Within rev-vdW-DF2, tetragonal rutile tin dioxide is found to have an elastic constant C33 of 387 GPa, an elastic constant C44 of 87.9 GPa and an elastic constant C66 of 188 GPa. When SnO2 (P42/mnm) is measured, the C33 is 449.6 GPa (single crystal), the C44 is 103 GPa (single crystal, ultrasonic pulse superposition) and the C66 is 207.4 GPa (cassiterite (rutile structure), 298 K).